Compound & Space group & Case & Theory & Remark & Result & measured \\
\hline
Al₂NP & R3m, No. 160 & - & PBE+D3(BJ) & - & Voigt–Reuss–Hill shear modulus 53.26 GPa; polycrystalline Young's modulus (Hill) 138.8 GPa; elastic stiffness c11 187.4 GPa; elastic stiffness c12 81.69 GPa; elastic stiffness c13 60.79 GPa; elastic stiffness c33 287.9 GPa & - \\
WMo3N4 & P-3m1 & +3% biaxial strain in the (0001) plane & PBE & - & cell length a 2.941 Å; unit-cell edge length c 11.27 Å; mass per unit volume 10.38 g/cm^3; average distance from each atom to its closest neighbor 2.191 Å; shortest bond length from W to its first coordination sphere 2.231 Å; longest W bond length in the first coordination shell 2.231 Å & - \\
lanthanum yttrium oxide & P3m1, No. 156 & - & LDA & - & cell length a 3.757 Å; unit-cell edge length c 5.829 Å; mass per unit volume 6.426 g/cm^3; average distance from each atom to its closest neighbor 2.291 Å & - \\
C₃Si₂Sn & P3m1, No. 156 & - & PBE & - & V/N 12.7 Å³ per atom & - \\
TiO2 & P42/nmc & on the lattice of ZrO2 & HSE03 & - & calculated energy gap 2.82 eV & unstrained TiO2 (anatase, I41/amd): band gap = 3.2 eV \\
FeCoPtNi & Pmmm & +1.6% biaxial strain in the (010) plane, other dimensions held & LDA & - & total magnetic moment per atom 1.38 Bohr magnetons per atom & unstrained Fe0.25Co0.25Ni0.25Pt0.25 (alloy, Fm-3m): saturation moment per atom = 1.456 μB (50 K, isothermal magnetization curve) \\
ZrIn & Pm-3m & - & PBEsol & - & mass per unit volume 7.947 g/cm^3; average distance from each atom to its closest neighbor 3.035 Å; cell length a 3.505 Å; ⟨d⟩ from the Zr site to its 8 NNs 3.035 Å & - \\
CSi3 & R3 & - & PBEsol & - & mass per unit volume 2.755 g/cm^3; average distance from each atom to its closest neighbor 1.943 Å; cell length a 5.941 Å; unit-cell edge length c 17.08 Å; ⟨d⟩ from the C site to its 4 NNs 1.909 Å & - \\
PbSSeSn & P2₁/m, No. 11 & - & PET-OMAD-S (machine-learned potential) & - & V/N 26.0 Å³ per atom & - \\
MnZnSe2 & Cm & - & mBJ & - & maximum site-projected spin moment 4.278 μB & - \\
MnNiF4 & Cmmm & +2% biaxial strain in the (001) plane & PBEsol & - & longest Ni bond length in the first coordination shell 2.030 Å; out-of-plane strain ε_⊥ for the (001) orientation -1.858 % & - \\
AlB5N6 & Amm2 & - & GFN1-xTB (tight binding) & doubtful: it relaxed to a cell whose proportions differ from the given one's by over 8% & calculated minimum direct energy gap 1.860 eV & - \\
β-germanium nitride & P6₃/m, No. 176 & +3% biaxial strain in the (0001) plane, other dimensions held & PBEsol & - & conduction-band effective mass 0.20 m_e & - \\
Ce₂O₆Sn & P-3m1, No. 164 & - & PBE & - & conduction-band effective mass 2.34 m_e & - \\
δ-TiH2 & Fm-3m & at 4.5 GPa & WC & - & DOS within ~0.2 eV of E_F 0.565 states/eV per atom; average Fermi velocity 1.943 10⁵ m/s; Drude ħω_p (rms average over x, y and z) 2.937 eV; (ρλ)_avg over directions 10.70 10⁻¹⁶ Ω m² & - \\
gamma-brass Co₂Zn₁₁ & - & - & PBEsol & - & cell length a 8.794 Å; mass per unit volume 8.176 g/cm^3; average distance from each atom to its closest neighbor 2.514 Å & a = 8.965 Å (single crystal, 293 K, single-crystal X-ray diffraction) \\
Ti4Se3Te5 & P3m1 & on the lattice of Mo4Se3Te5 & rev-vdW-DF2 & - & average distance from each atom to its closest neighbor 2.643 Å; ⟨d⟩ from the Ti site to its 6 NNs 2.678 Å & - \\
CrSi2 & Fm-3m & - & PBE & - & formation energy 0.18 eV/atom & CrSi2 (P6222): formation enthalpy = -83.7 kJ/mol (298 K, Knudsen effusion mass spectrometry) \\
AuCuO & Cmme, No. 67 & at 3 GPa & HSE06 & - & calculated minimum direct energy gap 1.274 eV & - \\
gadolinium nickel borocarbide & I4/mmm, No. 139 & - & PBEsol & - & mass per unit volume 7.994 g/cm^3; average distance from each atom to its closest neighbor 1.853 Å; cell length a 3.549 Å; unit-cell edge length c 10.17 Å; ⟨d⟩ from the Gd site to its 4 NNs 2.510 Å & a = 3.588, c = 10.392 Å (298 K) \\
GaN₂Sc & R-3m, No. 166 & on the lattice of ScInN2 & PBEsol & without LO-TO splitting & top zone-centre optical mode 526 cm-1 & - \\
CsCo3F10 & Pma2 & - & PBE+U & - & V/N 13.4 Å³ per atom & - \\
α-Sr2VO4 & I4/mmm & +1.5% biaxial strain in the (110) plane, other dimensions held & r2SCAN & - & average distance from each atom to its closest neighbor 2.127 Å; shortest bond length from V to its first coordination sphere 1.914 Å; longest V bond length in the first coordination shell 2.019 Å & - \\
wurtzite GaN & P63mc & -1.5% biaxial strain in the (11-20) plane & PET-MAD-S 1.6 (machine-learned potential) & without LO-TO splitting & top zone-centre optical mode 706 cm-1 & unstrained GaN (P63mc): highest zone-centre phonon = 692 cm⁻¹ (300 K, inelastic x-ray scattering) \\
Al₂GaInSe₆ & Cm, No. 8 & +1.2% biaxial strain in the (001) plane & LDA & - & V/N 27.0 Å³ per atom & - \\
Ga4Te2SeS & P3m1 & - & PET-MAD-S 1.6+D3(BJ) (machine-learned potential) & - & elastic stiffness c44 10.59 GPa & - \\
CoFe & Cmmm, No. 65 & +1.5% uniaxial strain along [100] & PBEsol & - & DOS within ~0.2 eV of E_F 0.899 states/eV per atom; average Fermi velocity 3.603 10⁵ m/s; spin polarization ratio near the Fermi energy -61.36 %; maximum site-projected spin moment 2.568 μB; strain energy 0.967 meV/atom; uniaxial normal stress (compression negative) 2.063 GPa & unstrained CoFe (Pm-3m): ordered moment = 2.9 μB (for Fe, ordered alloy, neutron diffraction and magnetometer) \\
cadmium sulfide & P6₃mc, No. 186 & - & PBEsol & - & direction-averaged hole mass m_h (harmonic mean) 0.274 m_e & CdS (phase not stated): hole mass = 0.8 m_e (weighted average) \\
Ge₂MoNbSi₆W₂ & Pm, No. 6 & +2% biaxial strain in the (001) plane & PET-MAD-S 1.6 (machine-learned potential) & - & V/N 14.5 Å³ per atom & - \\
AuFeTe₂ & P-6m2, No. 187 & at 2 GPa & LDA & - & total magnetic moment per atom 0.73 Bohr magnetons per atom & - \\
Pb₃S₂Se & I4/mmm, No. 139 & -1% biaxial strain in the (001) plane & PBEsol & - & out-of-plane strain ε_⊥ for the (001) orientation 0.195 % & - \\
AlInO₃ & R-3c, No. 167 & - & PBEsol & - & frequency of the lowest Γ-point optical mode (negative values denote imaginary frequencies) -139.0 cm-1; average electronic part of the relative permittivity 4.537; directionally averaged long-wavelength refractive index 2.130 & - \\